formula; symmetry; case; theory; remark; result; measured
Al3In3SbP2As3; P31m, #157; -; HSE06@PBE; -; "calculated largest energy gap near the Fermi level 1.599 eV; calculated E_LUMO − E_HOMO 1.599 eV"; -
aluminium; -; (110) surface plane, 8.5 Å film; GGA-PBE; -; electronic density of states near the Fermi level (within about 0.2 eV) 0.538 states/eV per atom; -
Ga2SeS; P3m1, #156; -; DFT-LDA; -; "calculated largest energy gap near the Fermi level 0.908 eV; calculated E_LUMO − E_HOMO 0.908 eV"; -
Mg-In compound MgIn5; P-62m, #189; neutral interstitial boron atom, 36-atom cell, In-rich; GGA-PBE; doubtful; formation enthalpy 1.8 eV; -
TiHf3CN3; P4mm, #99; hafnium-site niobium (next to 4 C and 2 N), 16.7% Nb; GGA-PBE; -; electronic density of states near the Fermi level (within about 0.4 eV) 0.343 states/eV per atom; -
Sn2Pb3SeTe4; I4mm, #107; -; GGA-PBEsol; -; mean atomic volume 32 Å³/atom; -
Bi2Sb2S3Te2Se; Cm, #8; -; PBE+D3(BJ); -; E_f -0.3 eV atom⁻¹; -
rhombohedral elemental antimony; R-3m, #166; neutral interstitial nitrogen atom, 32-atom cell; GGA-PBEsol; -; electronic density of states near the Fermi level (within about 0.4 eV) 0.331 states/eV per atom; -
B3PN2; Cmc21, #36; -; DFT-LDA; -; harmonic average of the effective mass of holes over crystal directions 0.734 mₑ; -
InAlAsSb; R3m; (11-20) surface, 4.3 Å film; HSEsol; -; EA 3.5 eV; -
alpha-cristobalite SiO2; P41212; neutral Si vacancy, 24-atom cell, Si-rich; r²SCAN; doubtful: it includes the strain energy of another functional's geometry; formation enthalpy 16.9 eV; -
Hf-W-Ni compound HfWNi4; C2/m, #12; (100) surface plane, 7.8 Å film; GGA-PBEsol; -; calculated band gap 0.0 eV; -
CoNiSi4; R-3m; -; GGA-PBE; -; electronic density of states near the Fermi level (within about 0.4 eV) 0.191 states/eV per atom; -
indium monobismuthide; F-43m, #216; indium-site lead, 1 in 16; GGA-PBEsol; -; electronic density of states near the Fermi level (within about 0.4 eV) 0.149 states/eV per atom; -
CdMgSSe; Pmm2, #25; -; PW91; -; "calculated largest energy gap near the Fermi level 1.667 eV; calculated E_LUMO − E_HOMO 1.667 eV"; -
germanium(II) selenide; -; 2D slab; HSEsol; -; VBM depth below vacuum 4.8 eV; -
Ta2Nb2C3; R3m; Mo substituting for Nb (3-fold site), 1 in 8; GGA-PBEsol; -; substitutional energy 0.7 eV; -
BiSbSe3; Pnma; -; GGA-PBEsol; -; mean atomic volume 27 Å³/atom; -
hieratite (KSF); -; (110) surface plane, 8.6 Å film; PBE0@PBE; -; calculated direct gap Eg,dir 9.655 eV; bulk K2SiF6 (Fm-3m): optical gap 9.6 eV (powder, 7.3 K, exciton peak in synchrotron VUV luminescence excitation spectrum)
In4GaP5; Imm2; (100) surface, 8.2 Å film; optB88-vdW; -; EA 4.0 eV; -
L11 CoPt; R-3m; (11-20) surface, 8.1 Å film; GGA-PBE; -; "electronic density of states near the Fermi level (within about 0.2 eV) 1.256 states/eV per atom; spin polarization near EF -74.99 %; largest atomic spin magnetic moment 2.067 μB"; -
SnHfSe2S2; Cm, #8; -; MACE-MPA-0+D3(BJ) (machine-learned potential); -; B0 33 GPa; -
NiSi3P4; I-42m, #121; -; GGA-PBEsol; -; "a-axis length 5.162 Å; unit-cell edge length c 10.35 Å"; a = 5.155, c = 10.345 Å (tetragonal famatinite type, 300 K, powder XRD)
GeBi2Sb2Te7; P3m1; Pb substituting for Sb (site 2 of 2), 16.7% Pb; rev-vdW-DF2; -; "a-axis length 4.339 Å; mean distance between the dopant and its 6 nearest neighbours 3.216 Å; volume change per atom -0.297 %"; -